rhombohedral hafnium titanium nickel silicide HfTiNi<sub>2</sub>Si<sub>2</sub> (space group R3m); DFT (r2SCAN); cell volume per atom 15 Å^3/atom
hexagonal BaGaBO<sub>3</sub>F<sub>2</sub> (space group P6<sub>3</sub>/m), Zn atom occupying a Ga lattice site, 1/6 substitution; DFT (r2SCAN); substitution energy 3.6 eV
trigonal magnesium copper zinc phosphide Mg<sub>3</sub>Cu<sub>2</sub>Zn<sub>2</sub>P<sub>4</sub> (space group P-3m1), As atom occupying a P lattice site (3-fold site), 1/12 substitution; DFT (r2SCAN); average DOS within approximately ±0.4 eV of the Fermi level 0.050 states/eV per atom
monoclinic magnesium aluminum gallium telluride MgAlGaTe<sub>4</sub> (space group C2); hybrid DFT (HSE06); calculated band-gap energy 2.3 eV
cubic KTaO<sub>3</sub>, Al atom occupying a Ta lattice site, 1/8 substitution; PET-OMat-S (machine-learned potential); substitution energy 5.1 eV
monoclinic tin zirconium selenide Sn<sub>2</sub>Zr<sub>3</sub>Se<sub>8</sub> (space group C2/m), (110)-oriented surface, 20.0-Å-thick slab; DFT (r2SCAN); VBM depth below vacuum 5.4 eV
CsIF (space group I4/mmm), (101) surface, 8.5 Å film; hybrid DFT (HSE06); calculated band-gap energy 2.9 eV
rhombohedral barium strontium indium iodide BaSrIn<sub>2</sub>I<sub>6</sub> (space group R3); DFT (LDA); orientationally averaged effective hole mass (harmonic average) 0.714 m0
La2FeSnO6 (space group R-3, #148), (11-20) surface plane, 11.6 Å film; r²SCAN+rVV10 (remark: not the ground state); maximum site-projected spin moment 3.992 μB
monoclinic intermetallic Pd<sub>8</sub>AuZn<sub>2</sub> (space group C2/m), (001)-oriented surface, 5.9-Å-thick slab; DFT (r2SCAN); average nearest-neighbor distance 2.628 Å; separation of the film's two opposite outermost atomic planes 5.252 Å; closest atom–atom distance 2.593 Å
AlB2-type HfB<sub>2</sub> (space group P6/mmm), Pd atom occupying a Hf lattice site, 1/8 substitution; DFT (r2SCAN); average DOS within approximately ±0.4 eV of the Fermi level 0.158 states/eV per atom
trigonal TiNb<sub>3</sub>C<sub>2</sub>P<sub>2</sub> (space group P3m1), Bi atom occupying a P lattice site (next to 3 Nb and 3 Ti), 1/8 substitution; rev-vdW-DF2; average DOS within approximately ±0.4 eV of the Fermi level 0.304 states/eV per atom
intermetallic Ru<sub>3</sub>Ga<sub>2</sub>Al, slab model of the (010) surface, ≈13-Å-thick layer, film plane {110} in the underlying cubic frame, outermost Ga exchanged for Si; vdW-DF3-opt1; average DOS within approximately ±0.2 eV of the Fermi level 0.773 states/eV per atom
TaSi2 (space group P3212), Sb substituting for Ta, 1 in 9; optB86b-vdW (remark: doubtful: it includes the strain energy of another functional's geometry); substitution energy 5.4 eV
orthorhombic BeSiN<sub>2</sub> (space group Pna2<sub>1</sub>), In atom occupying a Si lattice site, 1/8 substitution; DFT (r2SCAN); substitution energy 6.7 eV
4Hb-TaSe<sub>2</sub> (space group P6<sub>3</sub>/mmc); rVV10 (remark: doubtful: the cell may not be fully relaxed); cell length c 25.32 Å; vs experimental value: a = 3.46, c = 25.18 Å (diffraction)
hexagonal magnesium indium arsenide MgIn<sub>2</sub>As<sub>2</sub> (space group P6<sub>3</sub>/mmc), (11-20)-oriented surface, 8.1-Å-thick slab; DFT (r2SCAN); VBM depth below vacuum 4.4 eV
monoclinic intermetallic CuIn<sub>2</sub>Sn<sub>2</sub> (space group C2/c), neutral Cu vacancy, pure-element reservoirs, 30-atom supercell; hybrid DFT (HSE06) (remark: doubtful: it includes the strain energy of another functional's geometry); energy of formation 0.4 eV
tetragonal yttrium osmium silicide YOs<sub>2</sub>Si<sub>2</sub> (space group I4/mmm), (100)-oriented surface, 4.1-Å-thick slab; r²SCAN+SOC; average DOS within approximately ±0.2 eV of the Fermi level 0.859 states/eV per atom
Zr5Te4 (space group I4/m), Cl substituting for Te, 1 in 12; DFT (PBEsol); average DOS within approximately ±0.4 eV of the Fermi level 0.620 states/eV per atom
rock-salt MgSe (space group Fm-3m), Be atom occupying a Mg lattice site, 1/27 substitution; hybrid DFT (HSE06); substitution energy 2.2 eV
cubic intermetallic Bi<sub>2</sub>Pd (space group Fm-3m), neutral Pd antisite on the Bi site, Pd-rich limit, 24-atom supercell; DFT (PBEsol); energy of formation 0.7 eV
Sc6BiSe3 (space group P21/m), (010) surface, 3.8 Å film; DFT (PBEsol); E<sub>surf</sub> 1.0 J m⁻²
wakefieldite (YVO<sub>4</sub>), Ta atom occupying a vanadium lattice site, x_Ta = 25%; HSE12s; calculated largest E<sub>g</sub> near the Fermi energy 5.089 eV; calculated HOMO-LUMO gap 5.089 eV; vs experimental value: undoped YVO4 (zircon, I41/amd): band gap = 3.8 eV (single crystal, optical absorption and reflectance)